Calculated properties

Experimentally, unstrained Pt3V (Cu3Au type, Pm-3m) has a saturation moment per atom of 0.0253 μB (atomically ordered). L12 Pt3V (-1% biaxial strain in the (111) plane) was studied in WC, where its net magnetic moment μ equals 0.3 μB per atom.
When unstrained CuMnO2 (triclinic, magnetically ordered, P-1) is measured, the ordered moment is 3.05 μB (powder, for Mn, earlier neutron diffraction). copper manganese oxide (CuMnO2) (P-1, no. 2) (on the lattice of NaMnO2) was studied in DFT-PBEsol (remark: doubtful: the cells may differ in a second way, such as a distortion that only some of them made, so their differences needn't come from the stated change), where its largest atomic spin magnetic moment equals 3.766 μ_B.
zirconium titanium silicide (ZrTi3Si4) (Pmm2, no. 25) was studied in PET-OMat-S (machine-learned potential), where its lowest optical phonon frequency at Γ (imaginary shown as negative) equals 60.88 cm^-1.
Experimentally, Ga (Cmcm) has a volume of 18.68 Å³/atom (257 K, diffraction). Ga-III (I4/mmm, no. 139) was studied in DFT-PBE, where its average volume per atom equals 19 Å³ per atom.
Within SevenNet-l3i5+D3(BJ) (machine-learned potential), Gd2O2Se (P-3m1) (+0.75% uniaxial strain along [0001]) is found to have a lowest optical phonon frequency at Γ (imaginary shown as negative) of 95.08 cm^-1.
Within DFT-PBEsol, tantalum vanadium oxide (TaVO5) (P21/m, no. 11) (at 6 GPa) (remark: doubtful: the result may have an error that comes from the set-up or the analysis) is found to have an electron effective mass m* of 4.71 m_0.
NaFeSn2O6 (C2/c) (spins alternating (001) planes) was studied in DFT-PBEsol, where its calculated minimum vertical band gap equals 0.910 eV.
Cd4Mg3SeTe6 (Cm, no. 8) (+2% biaxial strain in the (001) plane) was studied in PBEsol+D3, where its E_strained − E_unstrained equals 3.226 meV atom⁻¹ and its mean in-plane stress σ∥ (positive = tensile) equals 0.805 GPa.
Within MACE-MPA-0 (machine-learned potential), scandium yttrium nitride (ScYN2) (P4/mmm, no. 123) is found to have a second-order elastic constant C44 of 149.0 GPa.
hafnium tin oxide (HfSnO4) (P-4m2, no. 115) was studied in BLYP (remark: doubtful: it includes the strain energy of another functional's geometry), where its formation energy from the elements equals -2.4 eV/atom.
CsNbO3 (Amm2) was studied in HSE06@PBE, where its calculated minimum vertical band gap equals 6.077 eV.
Within DFT-PBE, LaCu2InO4 (C2/m) (+2% biaxial strain in the (001) plane) is found to have a lowest optical phonon frequency at Γ (imaginary shown as negative) of 70.20 cm^-1.
Within DFT-PBE, lithium bismuth titanium oxide (LiBiTi2O6) (P4/mmm, no. 123) (remark: doubtful) is found to have an electron effective mass m* of 0.70 m_0.
Within PET-OMat-S (machine-learned potential), Co2AgCu intermetallic (P2/m, no. 10) is found to have a formation energy from the elements of 0.3 eV/atom.
ZrSiO4 (F-43m) (-1% biaxial strain in the (110) plane) was studied in GW (G0W0 from PBEsol), where its calculated minimum vertical band gap equals 7.166 eV.
Within PBE+D3(BJ), PbSb2O6-type O6Sb2Sr (-3% uniaxial strain along [0001]) (remark: doubtful) is found to have a directionally averaged hole effective mass (harmonic mean) of 3.549 m_0.
copper sulfide (CuS2) (Pnnm, no. 58) was studied in DFT-PBE, where its longest S–neighbour distance in the first coordination sphere equals 2.034 angstrom.
Experimentally, Ca (Fm-3m) at ambient pressure has a density of 1.52 g/cm³ (initial density of shock samples). Experimentally, Ca (α, fcc, Fm-3m) at ambient pressure has a = 5.57 Å (electrolytic). Within DFT-PBE, fcc Ca (Fm-3m, no. 225) (at 1 GPa) is found to have a lattice parameter a of 5.431 angstrom, a ρ of 1.662 g/cm^3, a nearest-neighbor distance averaged over all atoms of 3.840 angstrom, a shortest Ca nearest-neighbour distance of 3.840 angstrom, a longest Ca–neighbour distance in the first coordination sphere of 3.840 angstrom and a volumetric strain of -5.102 %.
hafnium tantalum carbide (HfTaC2) (Pm, no. 6) (+4.5% shear strain between [001] and [010]) was studied in DFT-r2SCAN, where its DOS within ~0.4 eV of EF equals 0.235 states/eV per atom, its E_strained − E_unstrained equals 17.77 meV atom⁻¹ and its τ_shear equals 10.77 GPa.
When Ag2O (Pn-3m) is measured, the volume is 17.98 Å³/atom (diffraction). Within DFT-r2SCAN, cubic Ag2O is found to have an average volume per atom of 18 Å³ per atom.
CMo2N3Ti2 (Pmm2, no. 25) was studied in PET-MAD-S 1.6 (machine-learned potential), where its average volume per atom equals 10 Å³ per atom.
Experiment gives BaTe (Fm-3m) a formation enthalpy of -64.4 kcal/mol (298 K). rock-salt BaTe (Fm-3m, no. 225) was studied in MACE-MPA-0 (machine-learned potential), where its formation energy from the elements equals -1.8 eV/atom.
Within DFT-PBE, As2Ga6PSb3 (P31m, no. 157) is found to have a ρ of 5.076 g/cm^3, a nearest-neighbor distance averaged over all atoms of 2.503 angstrom, a lattice parameter a of 7.258 angstrom, a unit-cell edge length c of 6.916 angstrom and an average of the 4 shortest interatomic distances from the Ga site of 2.578 angstrom.
Within SevenNet-0 (machine-learned potential), GeSiSn2 (Pmm2, no. 25) (remark: doubtful: it relaxed to a cell whose proportions differ from the given one's by over 8%) is found to have an average volume per atom of 28 Å³ per atom.